With DFT-r2SCAN, we obtain for CO2 (space group Pa-3) a V/N of 14 Å³ per atom. In the lab, CO2 (Pa-3) shows a volume of 14.82 Å³/atom (150 K, diffraction).